According to r2SCAN+rVV10, InMg2AsTe2 (#186) has a mass per unit volume of 4.34 g/cm^3, an energy relative to competing phases of 30 meV atom⁻¹ and an atomisation energy per atom of 3.17 eV atom⁻¹.

At the GW (G0W0@r2SCAN) level, thiogallate-type cadmium aluminum sulfide shows a calculated bandgap energy of 4.66 eV. Experiment gives it a band gap of 3.94 eV (single crystal, 85 K, transmittance and reflectance).

At the vdW-DF-cx level, GaReW (#129) shows a net magnetization of 0.00 μ_B/atom.

According to r2SCAN meta-GGA, SnNiMn(112) surface (#63) has an electron work function of 4.35 eV.

At the r2SCAN+rVV10 level, NaAgAl2(CO3)2(OH)4 (C2/m) shows a bulk modulus B0 of 70 GPa.

At the r2SCAN meta-GGA level, Co16Ta6Si7 (#225) (remark: the magnetic order is undecided) shows a largest local moment of 1.11 μB, a μ0M of 0.00 T, a spin polarization ratio at the Fermi energy (absolute value) of 0.00 % and an energy by which FM order is favored over the best competing order of -9 meV per magnetic atom.

According to r2SCAN meta-GGA, the (11-22) surface of Hf5As4 (P63/mcm) has a surface energy per unit area of 1.07 J m-2.

At the r2SCAN meta-GGA level, the (013) face of Ca2Sb2O7 (calcium pyroantimonate) (#74) (remark: may be polar) shows a surface energy per unit area of 1.73 J m-2.